Simulation summary

Formula & Symmetry & Case & Functional & Result & lab value \\
\hline
L12 SnPt3 & Pm-3m & - & DFT (LDA) & volume 15.8 Å³/atom & volume 16.00 Å³/atom (diffraction) \\
TiPtCu & P$\bar{6}$m2 & - & hybrid DFT (HSE06) & formation energy -0.52 eV/atom & - \\
In$_3$Ga$_4$P$_6$As & R3m & (0001) biaxial strain, ε = +1.5% & hybrid DFT (HSE06) & calculated smallest direct gap 1.383 eV; energy relative to the unstrained cell 5.217 meV/atom; mean in-plane stress, positive in tension 2.366 GPa & - \\
BaPt$_3$B$_2$ & P6/mmm & - & DFT (PBEsol) & elastic constant C33 285.7 GPa; elastic constant C44 85.08 GPa; Drude plasma energy (mean over directions) 4.880 eV; Drude plasma energy (in the basal plane) 3.697 eV; Drude plasma energy (along c) 6.640 eV; resistivity times mean free path, ρλ (mean over directions) 14.83 10⁻¹⁶ Ω m² & - \\